Simulation summary

When wurtz-stannite MnCu2SiS4 is calculated with DD-r²SCANH, the highest spin moment of any atom is 4.458 Bohr magnetons. In the lab, it shows an ordered moment of 4.1 μB (for Mn, give or take 0.1, at 2 K, by neutron diffraction, on a powder).
When Sc3AlO [Pm-3m] is calculated with LDA, the compression modulus is 119 GPa.
We ran r2SCAN on LaYPd4Al2 [#187] and found that its lattice parameter a is 4.384 Å, its unit-cell parameter c is 9.482 Å, its volumetric mass density is 7.443 g/cm^3 and its average nearest-neighbor distance is 2.718 Å.
When MgTi2Pd3 [P4/mmm] (on the lattice of MgSc2Pd3) is calculated with HISS (remark: doubtful: the cell isn't fully relaxed), the net magnetic moment μ is 0.44 μ_B/atom.
We ran HSE12s on Mo4InC2As [#187] and found that its mean atomic volume is 13.7 A^3/atom.
We ran SCAN on YSc3C2 [R-3m] (remark: doubtful: it includes the strain energy of another functional's geometry) and found that its excess enthalpy over a mechanical mixture of R-3m Y2C and R-3m Sc2C is 20.00 meV per atom.
We ran r²SCAN+rVV10 on ordered In0.25Al0.75P0.75As0.25 [#156] (remark: doubtful: it includes the strain energy of another functional's geometry) and found that its E_f is -0.58 eV atom⁻¹.
We ran rSCAN on HfAg2 [P6/mmm] and found that its density of states within about 0.2 eV of the Fermi energy is 0.594 states/eV per atom and its mean Fermi velocity ⟨vF⟩ is 5.489 10⁵ m/s.
We ran r2SCAN on TaV2MoO6 [#146] (at 7.5 GPa) (remark: doubtful) and found that its lowest zone-center optical phonon frequency (negative if imaginary) is 145.2 cm⁻¹.
When Zr3In [#194] is calculated with LDA, the mean atomic volume is 21.0 A^3/atom. Measurements on Zr3In (Pm-3m) find a volume of 22.18 Å³/atom (diffraction).
We ran MACE-MPA-0 (machine-learned potential) on CaZrGe2O7 [#5] and found that its highest Gamma-point phonon wavenumber of the calculated cell is 814.4 cm⁻¹.
When ZrSiO4 [#119] is calculated with rSCAN, the calculated bandgap is 3.74 eV. In experiments on ZrSiO4 (body-centred tetragonal, I41/amd), the band gap is 6.5 eV (approximate).
When BaLa2SnO6 [#146] (+3% uniaxial strain along [0001]) is calculated with r2SCAN, the lowest zone-center optical phonon frequency (negative if imaginary) is 72.89 cm⁻¹, the mean high-frequency relative permittivity is 3.983, the direction-averaged n(0) is 1.996 and the double refraction (ne − no) is -0.059.
When Pt9Al2Ga [#164] is calculated with r2SCAN, the mean atomic volume is 14.8 A^3/atom.
When NaHS [P21/m] is calculated with evGW0@r²SCAN, the calculated bandgap is 6.03 eV.
We ran r²SCAN-L on HfTaNb [#107] and found that its density of states within about 0.2 eV of the Fermi energy is 1.410 states/eV per atom and its mean Fermi velocity ⟨vF⟩ is 3.614 10⁵ m/s.
When Pt3Cu2Ge [#65] is calculated with MACE-MPA-0 (machine-learned potential), the lowest zone-center optical phonon frequency (negative if imaginary) is 54.79 cm⁻¹.
When WZnAl2 [Fmmm] is calculated with optB88-vdW, the density of states within about 0.4 eV of the Fermi energy is 0.106 states/eV per atom.
We ran PBEsol on NbRh2Hg [#69] and found that its mean atomic volume is 15.6 A^3/atom.
We ran AFQMC on B3 CaO and found that its compression modulus is 80 GPa. In experiments on CaO (Fm-3m), the bulk modulus is 112 GPa (piston displacement).
When Mg2RuZn [#44] is calculated with WC, the density of states within about 0.2 eV of the Fermi energy is 0.489 states/eV per atom and the mean Fermi velocity ⟨vF⟩ is 4.596 10⁵ m/s.
We ran MACE-MPA-0 (machine-learned potential) on B3PAsSb [P3m1] (+0.8% uniaxial strain along [0001]) and found that its E_strain is 0.664 meV per atom and its uniaxial stress (tension positive) is 1.789 GPa.
We ran HISS on ordered Mg0.25Cd0.75S [#160] (-4.5% biaxial strain in the (10-10) plane) and found that its lowest zone-center optical phonon frequency (negative if imaginary) is 31.47 cm⁻¹.
When Al4BNP4 [#160] is calculated with HISS, the me* is 0.35 m₀.